## AgBe3ScS5 [P3m1]
r²SCAN results
calculated smallest direct gap: 2.25 eV

## K2Si2O5 [Aea2]
r²SCAN results
heat of formation: -2.71 eV per atom
measured: K2Si2O5 (phase not stated): formation enthalpy -593.5 kcal/mol (298 K, crystalline, from the elements)

## K2MgCdP2 [Ibam]
r2SCAN+rVV10 results
ΔE vs. competing phases: -4 meV per atom

## Li3Ag3H2 [R-3m]
vdW-DF3-opt2 results
calculated energy gap: 0.00 eV

## Ga2S3 [C2/m]
r²SCAN results
ε_∞: 7.34
measured: Ga2S3 (γ, F-43m): electronic permittivity 5.8 (298 K, infrared reflectivity)

## NaCuTe [P4/nmm]
HSE06 results
calculated smallest direct gap: 1.64 eV
D_calc: 5.16 g cm⁻³
ΔE vs. competing phases: 8 meV per atom

## SnIF [Pnma]
HSE06 results
calculated energy gap: 2.92 eV

## LiCoGe [P4/nmm]
PBEsol results
ρ_ph(300 K) along the most conductive axis: 15.37 μΩ cm
ratio of the largest to the smallest principal resistivity: 3.05
resistivity due to phonon scattering at 77 K, calculated with Ziman's formula: 2.86 μΩ cm
phonon-limited (1/ρ)(dρ/dT) at T = 300 K: 0.37 % per K
τ_Drude(300 K): 25.2 fs
Drude plasma frequency ω_p from PBEsol: 3.13 eV

## La3CuSnS7 [P63]
r²SCAN results
volume: 23.7 Å³/atom

## Mn2Be3B [P63/mmc]
r²SCAN results
largest site-resolved magnetic moment: 2.48 μ_B
μ_0M_s: 0.00 T
spin polarization ratio at the Fermi energy (absolute value): 0.0 %
lowest energy among non-FM spin configurations, referenced to FM: -69 meV per magnetic atom

## beta-GaO(OH) [Pmn21]
r²SCAN results
heat of formation: -1.69 eV per atom
measured: GaO(OH) (Pnma): formation enthalpy -705.1 kJ/mol (powder, from solubility measurements and heat-capacity entropy)

## Ca2SbN3 [C2/m]
HSE06 results
calculated smallest direct gap: 2.32 eV

## Th3P4-type Th3As4
HSE06 results
calculated smallest direct gap: 0.78 eV
D_calc: 9.51 g cm⁻³
ΔE vs. competing phases: -113 meV per atom
measured: band gap 0.43 eV (experimental value quoted from the Gmelin handbook)

## LiMoBeB3 [P3m1]
r²SCAN results
D_calc: 4.15 g cm⁻³
atomisation energy per atom: 5.08 eV per atom

## CsIr2As2 [I4/mmm]
r2SCAN+rVV10 results
bandwidth of hyperbolic dispersion: 0.23 eV
CIELAB chroma: 4
L*: 68
color coordinate a*: -4
b* value: -2
lowest plasma energy ħω_p over all polarisations: 1.70 eV

## Sc(SO4)Cl [Pnma]
HSE06 results
calculated smallest direct gap: 5.89 eV